DFT results

Task: estimate the r2SCAN result for WMo2 [Fmmm] ((001)-plane biaxial strain: +1.5%).
Answer: lowest optical-branch frequency at the BZ center (negative for an imaginary mode) 132.9 1/cm

Q: What does PBE0@PBE give for In2GeSiO7 [Cm] ((010)-plane biaxial strain: +2.4%)?
A: The calculated energy gap is 4.50 eV.

Q: What does PBE give for In2PSb [P3m1] (+1.5% uniaxial strain along [0001]) (remark: without LO-TO splitting)?
A: The ω_max(Γ) is 271 1/cm.

Q: What does PET-OMAD-S+D3(BJ) (machine-learned potential) give for InTe [R3m] ((0001)-plane biaxial strain: -1.2%)?
A: The atomic volume is 32.2 Å^3/atom.
Measurements on unstrained InTe (Fm-3m) find a volume of 29.22 Å³/atom (diffraction).

Q: What does PBE give for LiAgH2O2 [Pm] (remark: doubtful: it includes the strain energy of another functional's geometry)?
A: The ΔE_f is -0.92 eV per atom.

Task: estimate the PBEsol result for Co8SiN [P-42m].
Answer: atomic volume 11.3 Å^3/atom

Q: What does HSE06 give for KMgYH6 [P3m1]?
A: The calculated minimum direct energy gap is 3.268 eV.

Task: estimate the CHGNet 0.3.0 (machine-learned potential) result for Sr2TiMoO6 [I4/m].
Answer: atomic volume 12.8 Å^3/atom

Q: What does PET-MAD-S 1.6 (machine-learned potential) give for a 2D form of GeSe (remark: without LO-TO splitting)?
A: The ω_max(Γ) is 246 1/cm.

Q: What does r2SCAN give for a sheet of Ti2Se3S (+1.5% biaxial strain in its plane)?
A: The ionisation energy is 6.64 eV.

Task: estimate the PET-MAD-S 1.6 (machine-learned potential) result for ordered In0.4Ga0.4Al0.2As [R3m] (uniaxial [1-100] strain of -2%).
Answer: strain energy per atom 2.619 meV/atom and σ_uniaxial (tensile > 0) -1.698 GPa

Task: estimate the MACE-MPA-0 (machine-learned potential) result for Ca2TiPbO6 [Fm-3m] (remark: without LO-TO splitting).
Answer: ω_max(Γ) 780 1/cm

Q: What does PBEsol+D3(BJ) give for BAlSb2 [P3m1]?
A: The density of states within about 0.2 eV of the Fermi energy is 0.108 states/eV per atom.

Task: estimate the PBE result for ordered Ga0.5Al1.5PN3 [P3m1].
Answer: density ρ 3.635 g/cm³, average nearest-neighbor distance ⟨d_NN⟩ 1.883 Å, lattice parameter a 3.296 Å, c 14.40 Å and mean first-shell distance at the P site 1.747 Å

Task: estimate the r2SCAN result for MnCo3PbSi3 [R3] (remark: doubtful: it includes the strain energy of another functional's geometry).
Answer: ΔE_f 0.01 eV per atom

Task: estimate the r2SCAN result for ordered Mg0.5Zn0.5Se [R-3m].
Answer: lowest optical-branch frequency at the BZ center (negative for an imaginary mode) 60.95 1/cm

Task: estimate the PBE result for Ta2O5 [Pmm2] ((001)-plane biaxial strain: +2%).
Answer: atomic volume 13.1 Å^3/atom
Measurements on unstrained Ta2O5 (Pmmm) find a volume of 12.73 Å³/atom (diffraction).

Task: estimate the PBEsol+D3 result for ordered InSe0.75S0.25 [P3m1] (remark: doubtful: the gap is so narrow that the bands may be inverted).
Answer: hole conductivity effective mass (directional harmonic mean) 0.088 m_0

Task: estimate the optB88-vdW result for TaVS5 [Pmm2].
Answer: density of states within about 0.2 eV of the Fermi energy 0.282 states/eV per atom

Q: What does PET-MAD-S 1.6 (machine-learned potential) give for ordered Hf0.5Zr0.5N [P4/mmm] (under biaxial strain of +1.6% in the (001) plane, other dimensions fixed) (remark: without LO-TO splitting)?
A: The ω_max(Γ) is 487 1/cm.

Task: estimate the PBE result for ferroelectric LiTaO3 [R3c] (-1.2% biaxial strain in the (0001) plane).
Answer: static relative permittivity 39.6
Experimentally, unstrained LiTaO3 (R3c) has a static permittivity of 45 (single crystal).

Q: What does PET-OMAD-S (machine-learned potential) give for ordered Ga0.75Al0.25N [P3m1]?
A: The atomic volume is 11.2 Å^3/atom.

Task: estimate the PET-OMAD-S (machine-learned potential) result for Pb2HfTaO6 [P4/mmm] ((001)-plane biaxial strain: -0.5%).
Answer: atomic volume 13.4 Å^3/atom

Task: estimate the PBEsol result for ordered LiTa0.5Nb0.5O3 [C2/m] (uniaxial [100] strain of +2.4%).
Answer: atomic volume 12.1 Å^3/atom